{"compound": "Ba3Si2B6O16", "space_group": "No. 2", "method": "G0W0 from r²SCAN", "theoretical E_g,dir − E_g (G0W0, no excitonic effects) [eV]": 0.09}
{"compound": "VTe2", "space_group": "No. 12", "system": "(001) face", "method": "r²SCAN+rVV10", "surface energy [J m-2]": 0.20}
{"compound": "β-PdH", "method": "the RPA on the volume (on r²SCAN's orbitals)", "RPA equilibrium volume [Å^3/atom]": 8.55, "lab value": "volume = 8.12 Å³/atom (diffraction)"}
{"compound": "NbO2F", "space_group": "No. 63", "method": "a fit to the RPA's screening (on r²SCAN's bands)", "inverse range of the dielectric screening [Å⁻¹]": 1.17}